compound	symmetry	case	observed	theory	result
wurtz-stannite Cu$_{2}$S$_{4}$SiZn	-	-	-	r2SCAN with independent particles and HSE06's gap, where absorption reaches 1 per μm	photon energy at which absorption reaches 1 per μm 2.94 eV
O$_{6}$Sr$_{3}$Te	P2$_{1}$/c	temperature: 300	-	r2SCAN	lattice thermal conductivity in its best direction at 300 K by the Boltzmann equation in r2SCAN 1.39 W/(m K); mean lattice thermal conductivity with one isotope of each element at 300 K by the Boltzmann equation in r2SCAN 1.28 W/(m K); share of the heat-carrying phonons' scattering that is by four-phonon collisions at 300 K by the Boltzmann equation in r2SCAN 11 %; free path beyond which half of the heat is carried at 300 K by the Boltzmann equation in r2SCAN 10.3 nm
BBe$_{2}$CuS$_{4}$	Pna2$_{1}$	-	-	HSE06	energy of formation -0.79 eV per atom
RaNbO3	Pm-3m	-	-	r2SCAN	least plasma energy over polarisations 4.55 eV; share of sunlight that a flat surface absorbs 40 %; plasmonic quality −ε1/ε2 at 633 nm 2.55; reflectance at 633 nm 69 %; transmittance of daylight through a film 10 nm thick 98 %; contrast of the reflectance between polarisations at 633 nm 0 points
HBO2	Pmn21	-	-	HSE06	computed band gap 7.90 eV
sodium gold sulfide NaAuS	Cmcm	-	-	HSE06	computed band gap 2.99 eV
CNSTl	Pbcm	-	-	r2SCAN, of the electrons alone, at long wavelengths	refractive index 2.106; birefringence 0.245
potassium aluminum hydride KAlH$_{4}$	P3	-	KAlH4 (phase not stated): density = 1.28 g/cm³ (experimental density, tetragonal)	r2SCAN	density 1.12 g/cm³; cohesive energy 2.53 eV/atom
mercury molybdenum oxide HgMoO$_{4}$	I4$_{1}$/a	-	HgMoO4 (C2/c): volume = 13.58 Å³/atom (diffraction)	r2SCAN+D4	volume 12.9 Å³ per atom
F$_{2}$O$_{3}$ScTa	Pba2	-	-	PBE0	volume 13.1 Å³ per atom
intermetallic K$_{5}$AgBi$_{2}$	R-3m	-	-	r2SCAN+rVV10	volume 38.1 Å³ per atom
Ag$_{3}$ITe	Pc	-	-	r2SCAN+rVV10	energy of formation -0.13 eV per atom
Ba3SrPd2	P-3m1	wavelength: 633, thickness: 200	-	PBEsol	yellowness b* 9; chroma C* 9; share of sunlight that a flat surface absorbs 51 %; transmittance of daylight through a film 200 nm thick 0.0 %; width of the hyperbolic range of photon energy 0.00 eV; contrast of the reflectance between polarisations at 633 nm 7 points
inverse perovskite H$_{3}$LiSr	-	carriers: holes	-	PBEsol, with HSE06's band energies	hole mobility from full matrix elements, along the best axis 450 cm²/(V s); weighted hole mobility, the mobility times the density-of-states mass to the power 3/2 290 cm²/(V s); momentum relaxation time of holes 91 fs; size of the Seebeck coefficient with 10¹⁸ holes per cm³, by that model 410 μV/K; acoustic phonons' share of the holes' resistance 15 %; holes' density-of-states mass on HSE06's bands 0.75 mₑ
intermetallic YCu$_{2}$In	P6$_{3}$/mmc	-	-	phonons alone in r2SCAN, at 300 K	mean free path of electrons at 300 K in r2SCAN 5.5 nm
lutetium scandium antimonide LuScSb	P4/nmm	-	-	r2SCAN+rVV10	density 7.80 g/cm³; energy above competing phases -46 meV/atom; cohesive energy 4.79 eV/atom; states at Fermi level 0.54 per eV per atom